Simulation summary

Compound	Space group	System	Method	V/N [A^3/atom]	measured
ordered Ga0.5Al0.5N	Cm	uniaxially strained by +0.5% along [010]	PBEsol	10.9	-
Pb2HfZrO6	P4/mmm	-	LDA	13.7	-
Nb5C2N3	R-3m	pressure: 4 GPa	SevenNet-l3i5 (machine-learned potential)	11.1	-
MgZnO2	P-4m2	-1.6% biaxial strain in the (110) plane	PET-OMat-S (machine-learned potential)	12.2	-
InGaPSb	Cm	-	rVV10	28.6	-
Ru3Ge	Pm-3m	-	LDA	13.4	-
ordered In2S1.5Te1.5	R3m	-	LDA	25.3	-
Ba2AlTaSe6	P4/mmm	at 3 GPa	SevenNet-0 (machine-learned potential)	25.9	-
Sn2CaBaO6	P4/mmm	-	PBEsol	13.5	-
Pd (palladium)	Fd-3m	-	r2SCAN	15.8	Pd (Fm-3m): volume = 14.75 Å³/atom (diffraction)
AlGaIn2N4	P3m1	-1.6% isotropic strain within the (0001) plane	GFN1-xTB (tight binding)	14.6	-
Sc2GaAlO6	Cm	-2% uniaxial strain along [010]	r2SCAN	10.8	-
SnHfPb2O6	P4mm	-	PBEsol	13.9	-
YNi2B2C (yttrium nickel borocarbide)	I4/mmm	+3% isotropic strain within the (110) plane	PBEsol	11.0	-
Pb2HfRuO6	I4mm	-	PBEsol	13.1	-
beta-quartz silicon(IV) oxide	-	-	PBE+D3	13.8	volume = 13.23 Å³/atom (diffraction)
ordered Ta0.25Nb0.75N	P3m1	-	MACE-MPA-0 (machine-learned potential)	12.9	-
ordered Hf0.5Ti0.5O2	P2_1/c	-	WC	11.4	-
WPb3O5BrCl	Cmcm	-3% isotropic strain within the (010) plane	PBE	19.6	-
Al2NP	R3m	uniaxially strained by -3% along [1-100]	AM05	14.8	-
In2Ag2Au3Sb3	C2/m	-	PET-OMat-S (machine-learned potential)	24.4	-
Ga2NP	P3m1	-	PBEsol	15.5	-
ordered WGe0.6Si1.4	Fmm2	-	MACE-MPA-0 (machine-learned potential)	14.0	-
CuO (copper monoxide)	P4_2/mmc	-	optB88-vdW	11.2	CuO (C2/c): volume = 9.85 Å³/atom (diffraction)
ordered Sn0.125Si0.375Ge0.5	Amm2	+1.2% isotropic strain within the (001) plane	GFN1-xTB (tight binding)	24.4	-
Ag (metallic silver)	-	-	revPBE	18.6	volume = 17.06 Å³/atom (diffraction)
Mn4YLa3Ge4	P4mm	-	PBE	21.6	-
BiSnInAg9	Amm2	uniaxially strained by -0.75% along [100]	PBEsol	18.5	-
rock-salt ZrN	Fm-3m	-	PBE	12.1	volume = 11.99 Å³/atom (diffraction)
rhombohedral germanium(II) telluride	-	-	optB88-vdW	29.5	GeTe (Fm-3m): volume = 27.27 Å³/atom (diffraction)
Cs2PbGeI6	P4/mmm	at 6 GPa	PET-OMAD-S (machine-learned potential)	36.1	-
SrZrO3 (strontium zirconium oxide)	Imma	-	PBE	14.1	SrZrO3 (Pnma): volume = 13.79 Å³/atom (diffraction)